DFT results

Calculations on Cs2ThSnTe4 [P2/m] with r2SCAN+rVV10 yield a volume of 41.2 Å³ per atom.

With r2SCAN+U, we obtain for Zn2NiTa2O8 [C2/c] a volume of 11.1 Å³ per atom.

With DFT (r2SCAN), we obtain for NiPd2Sn4 [C2/m] a volume of 20.2 Å³ per atom.

With DFT (r2SCAN), we obtain for Tl2Ba2O5 [Pnma] a volume of 18.4 Å³ per atom. When Tl2Ba2O5 (Pnma) is measured, the volume is 18.17 Å³/atom (diffraction).

Calculations on K2SiH5F [I4mm] with DFT (r2SCAN) yield a volume of 13.4 Å³ per atom.

With r2SCAN+U+rVV10, we obtain for Ag5Mn3Cl16 [Cm] a volume of 23.2 Å³ per atom.

With DFT (r2SCAN), we obtain for Ir2AlB2 [I4/mmm] a volume of 11.3 Å³ per atom.

Calculations on CdPaCl6 [R-3] with r2SCAN+rVV10 yield a volume of 27.2 Å³ per atom.